Calculated properties

AlInCu2O4 (space group C2/m)
functional: PBEsol
V/N: 11.7 Å³ per atom

PF5 (space group I4/m)
functional: r²SCAN+D3(BJ)
V/N: 11.6 Å³ per atom

TlMg2Sr (space group P4/mmm)
functional: PBEsol
V/N: 28.8 Å³ per atom

ordered In0.5Al0.5P (space group P-4m2), +0.5% strain applied along the [110] axis
functional: PET-OMAD-S+D3(BJ) (machine-learned potential)
V/N: 22.2 Å³ per atom

RuCo2Ni2Si10 (space group I4mm)
functional: r²SCAN
V/N: 13.1 Å³ per atom

Cd6S3Te2Se (space group P31m)
functional: Stillinger-Weber (force field)
V/N: 28.1 Å³ per atom

PtCo4Fe5 (space group P4/mmm)
functional: PBEsol
V/N: 11.5 Å³ per atom

CaCu5-type LaNi5 (space group P6/mmm), +0.5% biaxial strain in the (0001) plane
functional: PBEsol
V/N: 13.7 Å³ per atom
lab value: unstrained LaNi5 (P6/mmm): volume 14.46 Å³/atom (diffraction)